Computed values

- monoclinic Mo2NbWTa2C3N3 [Cm, #8]: DFT (PBEsol) electronic density of states near the Fermi level (within about 0.4 eV) 0.274 states/eV per atom, energy of mixing ΔE_mix (reference states: Ta2WNb3C3N3 and Ta2WMo3C3N3, both in space group P31m) -16.52 meV atom⁻¹
- Hf3Ru2 [P-3]: DFT (PBEsol) electronic density of states near the Fermi level (within about 0.4 eV) 0.836 states/eV per atom
- monoclinic NbTa2Hf2C5 [C2/m, #12], sulfur dopant on a carbon site (SC) (next to 1 Hf, 2 Nb and 3 Ta), 1 out of 15: r2SCAN meta-GGA electronic density of states near the Fermi level (within about 0.4 eV) 0.263 states/eV per atom
- monoclinic Al2Ga2NAs3 [Pm, #6]: DFT (PBEsol) (remark: doubtful) electronic density of states near the Fermi level (within about 0.4 eV) 0.130 states/eV per atom
- tetragonal Al2RhIrRu2Ti2 [I4mm, #107], cobalt dopant on an iridium site (CoIr), 1 out of 4: r²SCAN+rVV10 (remark: doubtful) electronic density of states near the Fermi level (within about 0.4 eV) 0.250 states/eV per atom
- HfTi4Se10 [P-3m1], Ta substituting for Ti (site 2 of 2), 1 in 12: DFT (PBE) electronic density of states near the Fermi level (within about 0.4 eV) 0.318 states/eV per atom
- cubic W3Mn [Fm-3m, #225]: DFT (PBEsol) electronic density of states near the Fermi level (within about 0.4 eV) 0.900 states/eV per atom, spin polarisation near the Fermi level 30.18 %, maximum local spin moment 0.832 μ_B
- full-Heusler AlMn2V, gallium dopant on an aluminum site (Ga_Al), 1 out of 8: DFT (PBE) (remark: doubtful) electronic density of states near the Fermi level (within about 0.4 eV) 0.682 states/eV per atom, spin polarisation near the Fermi level -81.05 %, total spin moment per cell 15.95 μ_B, maximum local spin moment 1.423 μ_B
- W2NiCuAl4 [P4/mmm], neutral Cu vacancy, 32-atom cell: DFT (PBEsol) electronic density of states near the Fermi level (within about 0.4 eV) 0.775 states/eV per atom
- rhombohedral ScBiSTe2 [R3m, #160], neutral tellurium antisite on the bismuth site (TeBi) (site 2 of 2), 30-atom supercell: DFT-LDA electronic density of states near the Fermi level (within about 0.4 eV) 0.234 states/eV per atom
- monoclinic ZnMg2Si2GeP6 [Cm, #8], sulfur dopant on a phosphorus site (SP) (next to 1 Ge, 2 Mg and 1 Zn), dopant: S, 5.56%: DFT (PBEsol) electronic density of states near the Fermi level (within about 0.4 eV) 0.226 states/eV per atom
- orthorhombic Ti5Zr3N4 [Amm2, #38], neutral titanium antisite on the zirconium site (TiZr) (site 2 of 3), 24-atom supercell: DFT (PBEsol) electronic density of states near the Fermi level (within about 0.4 eV) 0.549 states/eV per atom
- Si3C [P3m1]: DFT-LDA electronic density of states near the Fermi level (within about 0.4 eV) 0.227 states/eV per atom
- monoclinic Sn2Hf2S3TeSe4 [Pm, #6]: r²SCAN+D3(BJ) electronic density of states near the Fermi level (within about 0.4 eV) 0.146 states/eV per atom, energy of mixing ΔE_mix (reference states: Hf2Sn2S3Se5 and Hf2Sn2S3Te5, both in space group Pm) -3.548 meV atom⁻¹
- trigonal Ga2BaH2 [P-3m1, #164], fluorine dopant on a hydrogen site (FH), 1 out of 12: r2SCAN meta-GGA electronic density of states near the Fermi level (within about 0.4 eV) 0.062 states/eV per atom
- Ta2VC3 [P-3m1], neutral H interstitial, 24-atom cell: DFT (PBE) electronic density of states near the Fermi level (within about 0.4 eV) 0.351 states/eV per atom
- trigonal CuScSi [P31m, #157], neutral copper antisite on the silicon site (CuSi) (next to 3 Cu and 6 Sc), 27-atom supercell: DFT (PBEsol) electronic density of states near the Fermi level (within about 0.4 eV) 0.384 states/eV per atom
- MgLa6In [Cm], neutral La vacancy (site 5 of 6), 24-atom cell: DFT (PBE) electronic density of states near the Fermi level (within about 0.4 eV) 1.386 states/eV per atom
- Mo: DFT (PBEsol) electronic density of states near the Fermi level (within about 0.4 eV) 0.639 states/eV per atom, direction-averaged Drude plasma frequency 8.833 eV, ρ_0λ averaged over transport directions 5.870 10⁻¹⁶ Ω m²; vs measured: plasma energy 7.46 eV (by Drude fit to optical constants); Mo (Im-3m): product of resistivity and mean free path 6.2 10⁻¹⁶ Ω m² (film, 295 K, by Fuchs' model, Fuchs-Sondheimer fit of resistivity against thickness)
- Nb2ZrHf2S10, isolated sheet: DFT-LDA electronic density of states near the Fermi level (within about 0.4 eV) 0.312 states/eV per atom
- NaAu2 [Fd-3m], Ag substituting for Au, 1 in 16: DFT (PBEsol) (remark: doubtful: the k-mesh, or the interpolation on it, may be too coarse) electronic density of states near the Fermi level (within about 0.4 eV) 0.258 states/eV per atom
- Nb3MoS4Se4 [Pm], neutral Se vacancy (site 2 of 4), 24-atom cell: DFT-LDA (remark: doubtful) electronic density of states near the Fermi level (within about 0.4 eV) 0.561 states/eV per atom
- hexagonal In2TlNaC2 [P-6m2, #187], zinc dopant on a thallium site (ZnTl), 1 out of 4: optB88-vdW electronic density of states near the Fermi level (within about 0.4 eV) 0.278 states/eV per atom
- trigonal MoVN2 [P3m1, #156]: DFT (PBE) electronic density of states near the Fermi level (within about 0.4 eV) 0.398 states/eV per atom
- tetragonal Hg2SnCdTe2S2 [P4/mmm, #123]: DFT (PBE) electronic density of states near the Fermi level (within about 0.4 eV) 0.269 states/eV per atom
- MAX-phase InZr2N, hafnium dopant on a zirconium site (HfZr), 1 out of 16: r2SCAN meta-GGA electronic density of states near the Fermi level (within about 0.4 eV) 0.389 states/eV per atom
- rhombohedral Ti2CN [R-3m, #166], neutral titanium vacancy (VTi) (next to 3 C and 3 N), 32-atom supercell: DFT (PBE) electronic density of states near the Fermi level (within about 0.4 eV) 0.265 states/eV per atom
- Hf3Ge2 [P4/mbm]: r2SCAN meta-GGA electronic density of states near the Fermi level (within about 0.4 eV) 0.582 states/eV per atom
- Fe4Pt5Ni7 [Cmm2]: vdW-DF-cx electronic density of states near the Fermi level (within about 0.4 eV) 0.936 states/eV per atom, spin polarisation near the Fermi level -48.00 %, maximum local spin moment 3.081 μ_B
- tetragonal Nb3TaCN3 [P4mm, #99], tungsten dopant on a tantalum site (WTa), 1 out of 4: DFT-LDA electronic density of states near the Fermi level (within about 0.4 eV) 0.410 states/eV per atom
- hexagonal NbTaSe2Te2 [P-6m2, #187], bismuth dopant on a selenium site (BiSe), 1 out of 8: DFT-LDA (remark: doubtful) electronic density of states near the Fermi level (within about 0.4 eV) 0.833 states/eV per atom
- PtCuAl3 [P3m1], neutral Cu-on-Al antisite (next to 6 Al, 3 Cu and 2 Pt), 30-atom cell: DFT (PBEsol) electronic density of states near the Fermi level (within about 0.4 eV) 0.207 states/eV per atom